DFT results

| crystal | space group | system | functional | remark | result | experimental value |
|---|---|---|---|---|---|---|
| Mg4Ta2WAu5 | P4/mmm | - | PBEsol | - | bulk elastic modulus 122 GPa | - |
| monoclinic Os2GeSi | #4 | - | HSE06 | - | calculated direct gap E_g^dir 1.07 eV | - |
| monoclinic Zr8Re | #12 | (20-1) surface plane | r2SCAN | perhaps lowered by a distortion | E_surf 1.70 J m⁻² | - |
| monoclinic ScHf4Ir3Pt2Sn2Bi2Te | #8 | - | Meep, on r2SCAN with the gap of HSE06 | - | polarization extinction ratio (PER) of the wire grid at 365 nm 61.1 dB; transmission of the wire grid at 365 nm 57 % | - |
| cubic Ca4MgNi | #216 | - | r2SCAN | - | enthalpy of formation -0.04 eV per atom | - |
| hexagonal KAu5 | #191 | (20-21) surface plane | r2SCAN | - | work function φ 4.04 eV | - |
| monoclinic Rb4Zn9Sb14 | #15 | - | HSE06 | - | calculated bandgap energy 0.00 eV | - |
| tetragonal MgZnP4 | #76 | - | HSEsol | - | high-frequency relative permittivity 7.62; lowest optical phonon frequency at Γ 53 1/cm; highest Γ-point phonon frequency including LO–TO splitting 494 1/cm | - |
| monoclinic Sr2Bi2ZnTi3O12 | #8 | (11-1) surface plane | r2SCAN | - | E_surf 1.08 J m⁻² | - |
| monoclinic Na2Ni2Co3AlO12 | #12 | - | r2SCAN | - | calculated bandgap energy 0.00 eV | - |
| orthorhombic KCuS2 | #63 | - | HSE06 | - | calculated direct gap E_g^dir 1.88 eV | - |
| rhombohedral titanium disulfide (TiS2) | #166 | - | r2SCAN+D4 | - | V/N 20.1 Å³/atom | TiS2 (C2/m): volume = 39.12 Å³/atom (diffraction) |